Within PBE, wurtzite BN is found to have a volume of 6.0 Å³/atom. As measured, BN (F-43m) has a volume of 5.91 Å³/atom (diffraction).
Within SCAN, CaPb3 (space group Pm-3m) is found to have a volume of 29.1 Å³/atom. In experiments on it, the volume is 29.25 Å³/atom (diffraction).
stishovite (SiO2) (space group P4_2/mnm, No. 136) (at 12 GPa) was studied in rigid-ion Morse (force field), where its volume equals 8.0 Å³/atom. Experiment gives SiO2 (P42/mnm) at ambient pressure a volume of 7.75 Å³/atom (diffraction).
ZrRuCo5Ge6 (space group Cmm2) was studied in PBE, where its volume equals 13.9 Å³/atom.
TiSe2 (space group P42/nmc) (at 2 GPa) was studied in SevenNet-0 (machine-learned potential), where its volume equals 20.9 Å³/atom. Experiment gives TiSe2 (P-3m1) at ambient pressure a volume of 21.80 Å³/atom (diffraction).
Within PBEsol, spinel Si3N4 is found to have a volume of 8.3 Å³/atom. Experiment gives Si3N4 (P63/m) a volume of 10.39 Å³/atom (200 K, diffraction).
Al5GaN6 (space group R32, No. 155) was studied in PBE, where its volume equals 10.2 Å³/atom.
Within PBEsol, NiCd4 (space group I4/mmm) is found to have a volume of 21.3 Å³/atom.
Hf3Nb3C4 (space group P3m1) was studied in MACE-MPA-0 (machine-learned potential), where its volume equals 14.2 Å³/atom.
Cu3Se2Te (space group P3m1, No. 156) was studied in SevenNet-l3i5 (machine-learned potential), where its volume equals 21.5 Å³/atom.
Within r²SCAN, TiAl2PbO6 (space group R32, No. 155) (at 6 GPa) is found to have a volume of 10.0 Å³/atom.
ordered Mg0.5Zn0.5O (space group P3m1, No. 156) (P3m1 order with 50% unlike pairs) was studied in rigid-ion Morse (force field), where its volume equals 11.8 Å³/atom.